First-principles data

| Compound | Symmetry | Case | Theory | Remark | Result | lab value |
|---|---|---|---|---|---|---|
| chalcopyrite AGS | #122 | +2.4% uniaxial strain along [110] | DD-r2SCANH | - | calculated lowest direct bandgap 2.625 eV | unstrained AgGaS2 (I-42d): band gap = 2.7 eV (77 K, photoluminescence excitation) |
| HfNb₂O₇ (hafnium niobium oxide) | #205 | at 4 GPa | r²SCAN | - | calculated lowest direct bandgap 4.543 eV | - |
| Zr₃GeO₈ | #121 | - | GLLB-SC | - | calculated lowest direct bandgap 7.231 eV | - |
| α-cadmium(II) sulfate | - | at 8 GPa | M06-SX | - | calculated lowest direct bandgap 6.739 eV | - |
| silicon(IV) bromide | #121 | - | rev-vdW-DF2 | - | calculated lowest direct bandgap 3.929 eV | - |
| Sn₂Zn₂S₃Se | #8 | - | HSE06 | - | calculated lowest direct bandgap 2.257 eV; m_h* (harmonic average over directions) 1.008 m_e | - |
| Cs₃TeO₄F | #215 | +1.5% biaxial strain in the (111) plane | HSE06 | - | calculated lowest direct bandgap 5.036 eV | - |
| Na2AgCl3 | Immm | -2% biaxial strain in the (001) plane | r2SCAN+rVV10 | - | calculated lowest direct bandgap 3.696 eV | - |
| ZrHfS₃Se | #6 | +2% uniaxial strain along [001], other dimensions held | TASK | - | calculated lowest direct bandgap 1.708 eV | - |
| Zn4S3Te | P3m1 | - | B3PW91 | - | calculated lowest direct bandgap 1.564 eV | - |
| Ag₂SiS₃ | #9 | at 8 GPa | PBEsol+D3+SOC | - | calculated lowest direct bandgap 1.941 eV | - |
| Be₄IrIn intermetallic | #216 | - | HSE06 | - | calculated lowest direct bandgap 1.330 eV | - |
| Al₂In₂As₃Sb | #160 | +3% uniaxial strain along [1-100] | HISS | - | calculated lowest direct bandgap 0.507 eV; E(ε) − E(0) 7.162 meV atom⁻¹; uniaxial stress σ (positive in tension) 2.922 GPa | - |
| ZrLi₂KCsSe₄ | #3 | -3% uniaxial strain along [100], other dimensions held | PBEsol | - | calculated lowest direct bandgap 2.412 eV | - |
| Ga2TeS | P63mc | +2.4% biaxial strain in the (0001) plane, other dimensions held | DSH | - | calculated lowest direct bandgap 1.807 eV | - |
| BeZnSeTe | R3m | +4.5% uniaxial strain along [1-100] | HSE06 | - | calculated lowest direct bandgap 2.117 eV | - |
| LiInS2 | P3m1 | - | r²SCAN | - | calculated lowest direct bandgap 3.022 eV | LiInS2 (orthorhombic wurtzite-type (beta-NaFeO2 type), Pna21): band gap = 3.72 eV (single crystal, 80 K, optical absorption edge) |
| In₄Al₃P₇ (indium aluminum phosphide) | #160 | - | r²SCAN | - | calculated lowest direct bandgap 1.810 eV | - |
| Ba₄Hf₃PbO₁₂ (barium hafnium lead oxide) | #123 | - | M06-2X | - | calculated lowest direct bandgap 5.927 eV | - |
| ScAlN₂ (scandium aluminum nitride) | #141 | at 8 GPa | RS-DDH | - | calculated lowest direct bandgap 2.013 eV | - |
| La2Zn2AsSbO2 | P4mm | - | r2SCAN0 | - | calculated lowest direct bandgap 1.707 eV | - |
| BeZn3Se4 | I-42m | - | LDA | - | calculated lowest direct bandgap 1.611 eV | - |
| Ga₃In₃SSe₅ | #8 | +1.5% biaxial strain in the (001) plane | HSE06+D3(BJ) | - | calculated lowest direct bandgap 1.482 eV; E(ε) − E(0) 2.375 meV atom⁻¹; mean in-plane stress (negative in compression) 0.955 GPa | - |
| TiBr2 | R3m | on the lattice of TiCl2 | PBEsol | - | calculated lowest direct bandgap 1.077 eV | - |
| TiHfGe₂O₈ | #82 | at 2 GPa | LDA+U | - | calculated lowest direct bandgap 2.970 eV | - |
| CaCu₂SiS₄ | #121 | - | HSE06 | - | calculated lowest direct bandgap 3.302 eV | - |
| Ga₂AlP₃ (gallium aluminum phosphide) | #156 | +2% biaxial strain in the (0001) plane | GLLB-SC | - | calculated lowest direct bandgap 2.509 eV | - |
| Rb₆OTe₂ | #164 | on the lattice of Cs6OTe2 | DD-RSH-CAM | - | calculated lowest direct bandgap 3.101 eV | - |
| RbAg₃Te₂ (rubidium silver telluride) | #164 | - | WC | doubtful: it relaxed to a cell whose proportions differ from the given one's by over 8% | calculated lowest direct bandgap 1.917 eV | - |
| PbCdSe2 | R-3m | +1% uniaxial strain along [0001] | r²SCAN | - | calculated lowest direct bandgap 1.178 eV | - |
| Hf₄PdPt₃Ge₄ (hafnium palladium platinum germanide) | #215 | on the lattice of Ti4PdPt3Ge4 | DD-r2SCANH | - | calculated lowest direct bandgap 1.424 eV | - |
| aluminium nitride | - | +0.75% shear strain between [0001] and [1-100] | PBE0 | - | calculated lowest direct bandgap 6.505 eV | unstrained AlN (hexagonal, P63mc): band gap = 6.28 eV (0 K) |